intermetallic TaMo4 (0001) (R-3m, No. 166), 18.2 Å slab
functional: PBEsol
work function: 4.06 eV

Ti2Te2P, B_P in a sheet, with 14.3% boron
functional: r2SCAN
work function: 5.06 eV

211 MAX phase Zr2AlC (11-20), 4.9 Å slab
functional: PBEsol
work function: 3.53 eV

CoCu2Ti (P4mm), (110) surface, 6.4 Å film
functional: PBEsol
work function: 4.71 eV

molybdenum tin sulfide MoSn2S6 (C2/m, No. 12), two-dimensional (2D) nanosheet, number of layers: 1
functional: vdW-DF
remark: doubtful: the cells may differ in a second way, such as a distortion that only some of them made, so their differences needn't come from the stated change
work function: 6.04 eV

YCI, two-dimensional (2D) nanosheet
functional: PBEsol
work function: 4.47 eV

copper (Cu), (110)-oriented surface, 8.7 Å slab
functional: SCAN
work function: 4.40 eV
observed: work function 4.48 eV (single crystal, (110) face, photoelectric yield)

tantalum niobium nitride Ta2NbN3, thin film exposing the (10-10) face, slab thickness of about 9 Å, indexed in the ordered cell, N atoms nearest the surface replaced with P
functional: PBEsol
work function: 4.96 eV

Y2CoAgSb2 (R3m), (11-20) surface, 6.8 Å film
functional: WC
work function: 3.42 eV

tin (Sn), thin film exposing the (110) face, about 10 Å thick, with indium in place of the outermost tin
functional: LDA
work function: 4.22 eV

titanium tungsten nitride TiWN (P3m1, No. 156), (11-20)-oriented surface, 7.5 Å slab
functional: revPBE
work function: 3.47 eV

NiSeS (001) (P2_1/c, No. 14), 11.4 Å slab
functional: optB88-vdW
work function: 5.12 eV

GeSi3C3Sn (11-20) (P3m1, No. 156), 5.1 Å slab
functional: PBE
work function: 4.92 eV

Ag (R-3m), (0001) surface, 14.2 Å film
functional: r2SCAN
work function: 4.42 eV
observed: Ag (Fm-3m): work function 4.6 eV (electrode layer, UPS)

MgHf2N3I (110) (P4/mmm, No. 123), 11.2 Å slab
functional: LDA
work function: 4.92 eV

C40 vanadium disilicide (0001), 12.6 Å slab
functional: PBEsol
work function: 4.19 eV
observed: VSi2 (P6222): work function 3.2 eV (298 K)